Computed values

DFT (r2SCAN) run on O5Ta2 (Cmmm, #65) finished: calculated smallest direct gap = 3.322 eV [experimental value: O5Ta2 (Amm2): band gap 4.0 eV (powder, diffuse reflectance)]